Benchmark for rhombohedral double perovskite Sr2CrOsO6

### Net moment
| source | value | notes |
|---|---|---|
| r²SCAN | 0 μB/atom | calculated |
| r²SCAN+U | 0 μB/atom | calculated |
| HSE | 0 μB/atom | calculated |
| r²SCAN+rVV10 | 0 μB/atom | calculated |
| PBE+U | 0 μB/atom | calculated |
| lab | 0.022 μB | saturation moment per atom, polycrystal, 4.5 K, vibrating-sample magnetometry up to 35 T |

### Curie temperature
| source | value | notes |
|---|---|---|
| r²SCAN | 546 K | calculated |
| lab | 725 K | roughly, by SQUID magnetometry, on a polycrystal |